SnHfO4 (P-421m), +1.5% uniaxial strain along [110]
functional: rev-vdW-DF2
calculated band gap: 2.52 eV

Zr2FeCu3 (R-3m)
functional: WC
remark: doubtful
calculated band gap: 0.00 eV

tetragonal lead zirconate (P4mm)
functional: LDA
calculated band gap: 2.15 eV

zinc blende ZnO
functional: HSE06
calculated band gap: 2.29 eV
experimental value: band gap = 3.27 eV (zinc blende)

cubic lead hafnate
functional: r²SCAN
calculated band gap: 2.94 eV
experimental value: PbHfO3 (perovskite, Pbam): band gap = 3.4 eV (optical measurement)

trigonal GaSbCl3I3 (P3)
functional: HSE06@PBE
calculated band gap: 2.54 eV

trigonal GaBN2 (P3m1)
functional: r²SCAN
calculated band gap: 3.42 eV

orthorhombic ordered W0.75Mo0.25C (Amm2)
functional: GGA-PBE
calculated band gap: 0.00 eV